Simulation summary

[DFT (PBE)] orthorhombic BaF2(001), 8.0 Å thick: electron affinity χ = 1.05 eV
[HSE06@PBE] tetragonal ZrO2(100), 7.2 Å thick: electron affinity χ = 1.82 eV; vs measured: ZrO2 (phase not stated): electron affinity 2.4 eV
[PBE0@PBE] GaB2N2As(010) (Cm), 9.1 Å thick (remark: doubtful: the cells may differ in a second way, such as a distortion that only some of them made, so their differences needn't come from the stated change): electron affinity χ = 3.13 eV
[DFT (PBE)] ordered Sc0.5Al0.5N(11-20) (R-3m), 4.6 Å thick: electron affinity χ = 3.41 eV
[HSE06@PBE] Hf3Se5Te (R3), nanosheet, thickness 1 layer: electron affinity χ = 4.53 eV
[DFT (PBE)] Ga2AlSb3(11-20) (P3m1), 8.8 Å thick: electron affinity χ = 3.95 eV
[PBE+D3(BJ)] Ga2NAs(11-20) (R3m), 7.2 Å thick: electron affinity χ = 4.35 eV
[DFT (LDA)] cubic Mg2Sn(111), 11.8 Å thick: electron affinity χ = 3.54 eV
[PBE+D3(BJ)] ordered GaTe0.5Se0.5 (P3m1), nanosheet, 2 layers thick: electron affinity χ = 3.92 eV
[DFT (PBEsol)] ZnTa2O6(001) (C2), 17.5 Å thick: electron affinity χ = 2.18 eV
[DFT (LDA)] GaTe (R3m), nanosheet, 2 layers thick (remark: doubtful): electron affinity χ = 4.30 eV
[DFT (r2SCAN)] ordered Zr0.5Ti0.5O2(100) (Pmn21), 3.9 Å thick: electron affinity χ = 3.19 eV
[HSE06@PBE] AlYO3(11-20) (P3m1), 5.0 Å thick: electron affinity χ = 2.29 eV
[DFT (r2SCAN)] AlBN2(11-20) (R3m), 14.2 Å thick (remark: doubtful: the cells may differ in a second way, such as a distortion that only some of them made, so their differences needn't come from the stated change): electron affinity χ = 2.07 eV
[r²SCAN+SOC] hexagonal diamond Sn(0001), 7.6 Å slab, dangling bonds saturated with H: electron affinity χ = 4.33 eV
[DFT (LDA)] B3 AlP(110), 15.5 Å thick: electron affinity χ = 4.76 eV
[PBE+D3] hexagonal ZnTe(10-10) (P63mc), 11.3 Å thick: electron affinity χ = 3.35 eV; vs measured: ZnTe (F-43m): electron affinity 3.5 eV (300 K)
[PBE+D3(BJ)] cinnabar CdTe (P3121), (10-10) surface, 9.1 Å film: electron affinity χ = 4.33 eV; vs measured: CdTe (F-43m): electron affinity 4.28 eV
[WC] Nb2AsP (Imm2), (010) surface, 3.4 Å film: electron affinity χ = 4.80 eV
[rev-vdW-DF2] ordered GeS0.5Se0.5 (Pmc21), nanosheet, 3 layers thick (remark: doubtful): electron affinity χ = 3.69 eV
[r²SCAN+rVV10] α-SnO (P4/nmm), nanosheet, thickness 1 layer: electron affinity χ = 2.44 eV; vs measured: SnO (P4/nmm): electron affinity 3.8 eV (printed film about 4 nm thick, UPS)
[PBE+D3(BJ)] AlOF (Pmmn), nanosheet, 2 layers thick: electron affinity χ = 2.31 eV
[PBE+D3(BJ)] GeAsSe (Pnna), nanosheet, thickness 1 layer: electron affinity χ = 3.74 eV
[optB88-vdW] Janus PtSSe (P3m1), sheet, 2 layers (remark: doubtful): electron affinity χ = 5.47 eV